First-principles data

crystal, symmetry, system, method, remark, result, experimental value
OsCl2F6, "R-3, no. 148", -, DFT (LDA), "doubtful: the average over energy may be far from the value at the Fermi level itself, and can even change the other way", electronic density of states near the Fermi level (within about 0.2 eV) 0.829 states/eV per atom, -
CZGSe, "Pmn2_1, no. 31", -, PET-OMat-S (machine-learned potential), -, volume per atom 22.5 Å³ per atom, Cu2ZnGeSe4 (I-42m): volume = 21.73 Å³/atom (diffraction)
Mo3Co3Pt2, "Pmm2, no. 25", -, DFT-PBEsol, without LO-TO splitting, highest Γ-point phonon frequency 277 cm^-1, -
Sr3SiO, Pnma, +2.25% shear strain between [100] and [010], hybrid DFT (HSE06), -, calculated band gap 0.84 eV, "Sr3SiO (Pnma): optical gap = 0.84 eV (from a Tauc plot for a direct gap, at room temperature, by diffuse reflectance, on a pressed powder)"